According to PBE, orthorhombic Mg1 Te2 [Pnnm, orthorhombic] has a density of 4.99 g/cm³, an energy above competing phases of 44 meV/atom and a cohesive energy of 2.65 eV/atom. According to HSE06, orthorhombic Ca2Sn has a calculated band gap of 0.39 eV. Experiment gives it a band gap of 0.9 eV (298 K). According to DD-r²SCANH with spin-orbit coupling, rhombohedral Lu1 Rb1 Se2 [R-3m, rhombohedral] has an excess of the least direct gap over the band gap by DD-r2SCANH of 0.87 eV. According to r²SCAN+rVV10, monoclinic Na2 S6 Sn2 Zn1 [C2, monoclinic] has a volume of 25.2 Å³/atom. When Na2 S6 Sn2 Zn1 (Fdd2) is measured, the volume is 25.28 Å³/atom (293 K, diffraction).